Computed values

Q: What does DFT (r2SCAN) give for VMoTiO₆ [P-31c] (at the lattice parameters of TiMoTaO₆)?
A: The electronic density of states near the Fermi level (within about 0.4 eV) is 0.378 states/eV per atom, the spin polarization P close to the Fermi level is 99.43 % and the largest single-site spin moment (m_max) is 1.644 μB.

Task: estimate the DFT (r2SCAN) result for Ni₃CoGeSi₃ [R3] (+3% equibiaxial strain in (0001)).
Answer: unit-cell parameter a 6.528 Å, c-axis lattice parameter 7.560 Å, crystal density 6.997 g cm⁻³, ⟨d_NN⟩ 2.351 Å, minimum first-shell coordination distance d_min of Ni 2.359 Å and d_max from Ni to its first coordination shell 2.871 Å

Q: What does r2SCAN+SOC give for Ga₈IrCu₃ [Pm-3m]?
A: The volume is 16 Å³ per atom.

Task: estimate the hybrid DFT (HSE06) result for TiWPt2Al4 [Pmm2] (-2% biaxial strain in the (001) plane).
Answer: calculated band-gap energy 0.0 eV

Task: estimate the PET-OMAD-S (machine-learned potential) result for Zn₈Si [I4/mmm].
Answer: C11 97.21 GPa, C12 126.8 GPa, C13 78.56 GPa, C33 143.9 GPa and C44 -7.51 GPa

Task: estimate the r2SCAN+D3(BJ) result for C₆H₁₈B₃Cl₆N₃Si₃ [R3c].
Answer: volume 13 Å³ per atom
Measurements on C6H18B3Cl6N3Si3 (R3c) find a volume of 13.68 Å³/atom (diffraction).

Q: What does hybrid DFT (HSE06) give for wurtzite cadmium sulphide (+1% [1-100] uniaxial strain)?
A: The unit-cell parameter a is 4.199 Å, the c-axis lattice parameter is 6.763 Å, the crystal density is 4.679 g cm⁻³, the ⟨d_NN⟩ is 2.552 Å, the minimum first-shell coordination distance d_min of S is 2.552 Å and the d_max from S to its first coordination shell is 2.557 Å.
In experiments on unstrained CdS (P63mc), a = 4.137, c = 6.716 Å (300 K) and the density is 4.82 g/cm³ (300 K).

Q: What does DFT (r2SCAN) give for AlTa₃ [P4/mmm] (at the lattice parameters of V₃Al)?
A: The Debye temperature (elastic) is 388.2 K.

Q: What does PBEsol+DMFT give for Al₇CoTa₂Ti₂ [Imm2] (-1.5% equibiaxial strain in (001))?
A: The max. long-lived d moment (PM state) is 0.368 μB, the largest instantaneous d-shell magnetic moment is 1.634 μB and the quasi-particle mass in units of the bare band mass is 1.268.

Q: What does DFT-PBEsol give for HfCuGa2 [Cmcm]?
A: The bulk elastic modulus is 132 GPa.

Q: What does RS-DDH give for MnC18N5H16O4 [P-1] (+4.5% uniaxial strain along [001], other dimensions held)?
A: The largest single-site spin moment (m_max) is 3.450 μB.

Q: What does PET-OMat-S+D3(BJ) (machine-learned potential) give for C₂N₂Se₂ [P2₁2₁2₁]?
A: The volume is 20 Å³ per atom.
Experimentally, it has a volume of 21.17 Å³/atom (125 K, diffraction).

Task: estimate the OFR2 result for Ni₃RuY₄ [I4/mmm] (42% unlike-species pairs, I4/mmm ordering) (remark: doubtful: it includes the strain energy of another functional's geometry).
Answer: energy relative to the P4/mmm ordering 10.90 meV/atom

Q: What does mBEEF give for WZnN₂ [P6₃mc] (at 10 GPa)?
A: The electronic density of states near the Fermi level (within about 0.2 eV) is 0.021 states/eV per atom.

Q: What does evGW@r2SCAN give for Ga4Si3GeO14 [R-3m]?
A: The calculated minimum direct band gap is 5.024 eV and the median energy of optical excitations is 13.36 eV.

Task: estimate the DFT-PBEsol result for Mo2IrAg2Pt3 [Pmm2] (on the lattice of Mo2IrCo2Pt3).
Answer: Debye temperature (elastic) 363.1 K

Q: What does DFT-PBEsol give for In₄P [P-3m1]?
A: The volume is 24 Å³ per atom.

Task: estimate the DFT-PBEsol result for GaAl₂PAs₂ [Imm2] (under +2.25% shear between [100] and [001]).
Answer: calculated band-gap energy 1.2 eV

Task: estimate the SCAN result for NbV5C4 [P4/m] (remark: doubtful: it includes the strain energy of another functional's geometry).
Answer: enthalpy of formation -0.3 eV per atom

Q: What does r2SCAN+rVV10 give for Ga₃La₅ [P6₃/mcm] (remark: doubtful: it includes the strain energy of another functional's geometry)?
A: The enthalpy of formation is -0.5 eV per atom.

Q: What does r2SCAN+D3(BJ) give for AgC2N3 [Cmcm]?
A: The crystal density is 3.550 g cm⁻³, the ⟨d_NN⟩ is 1.333 Å, the unit-cell parameter a is 3.420 Å, the lattice parameter b is 5.923 Å and the ⟨d_NN⟩ (Ag site, 2-fold coordination) is 2.054 Å.

Task: estimate the DFT-PBEsol result for PbNb₅ [Cmmm] (-1% equibiaxial strain in (010)).
Answer: volume 18 Å³ per atom

Q: What does BEEF-vdW give for IrCo5Al6 [Cmmm]?
A: The volume is 12 Å³ per atom.

Q: What does DFT (r2SCAN) give for Sn₄AgAuPd₂ [P-3m1]?
A: The unit-cell parameter a is 4.182 Å, the c-axis lattice parameter is 11.31 Å, the crystal density is 9.617 g cm⁻³, the ⟨d_NN⟩ is 2.763 Å, the minimum first-shell coordination distance d_min of Sn is 2.730 Å and the d_max from Sn to its first coordination shell is 2.869 Å.

Q: What does DFT (r2SCAN) give for LiRuC2O6 [R-3]?
A: The net magnetization is 0.1 μ_B/atom.

Task: estimate the PET-OMAD-S (machine-learned potential) result for Ga₃InAs₃Sb [P3m1].
Answer: enthalpy of formation -0.2 eV per atom

Q: What does DFT-PBEsol give for AlKSe₂ [I-42d]?
A: The C44 is 14.04 GPa, the G_Hill is 7.17 GPa, the E_Hill is 19.76 GPa, the VRH Poisson's ratio is 0.378, the aggregate compressional wave velocity V_P is 3.325 km/s and the S-wave velocity of the polycrystalline material is 1.474 km/s.

Task: estimate the DFT-PBEsol result for Al₅GaNi₆ [Cmmm].
Answer: bulk elastic modulus 175 GPa

Task: estimate the AM05 result for Ni₄MnSc [F-43m] (remark: doubtful: it includes the strain energy of another functional's geometry).
Answer: enthalpy of formation -0.3 eV per atom

Q: What does hybrid DFT (HSE06) give for Pb3SnSeTe2S [Pmm2] (Pmm2 order with 46% unlike pairs)?
A: The volume is 31 Å³ per atom.

Q: What does DFT (r2SCAN) give for In2CdS4 [Fd-3m]?
A: The electron effective mass is 0.14 m₀.
In experiments on it, the electron mass is 0.17 m_e (Faraday effect).

Q: What does DFT (r2SCAN) give for Cu₂Ni₂Co [P-3m1]?
A: The net magnetization is 0.6 μ_B/atom.